Simulation summary

## tetragonal lanthanum orthovanadate
HSEsol results
calculated largest gap near EF: 4.649 eV
calculated HOMO-LUMO gap: 4.649 eV
measured: LaVO4 (monoclinic monazite, P21/c): band gap 3.5 eV (powder)

## orthorhombic BiCuSrS3 in No. 63, neutral Bi vacancy (V_{Bi}), 36-site supercell
hybrid DFT (HSE06) results
calculated largest gap near EF: 1.455 eV
calculated HOMO-LUMO gap: 0.176 eV
net μ_spin per cell: 3 μB
maximum local spin moment: 0.327 μB

## trigonal RhNaRb2Br6 in No. 164
DD-PBE0 results
calculated largest gap near EF: 4.336 eV
calculated HOMO-LUMO gap: 4.336 eV

## tetragonal GaNaGeO4 in No. 82, Al-on-Ga substitution (Al_{Ga}), 1 of 5 replaced
DD-RSH-CAM results
calculated largest gap near EF: 7.928 eV
calculated HOMO-LUMO gap: 7.928 eV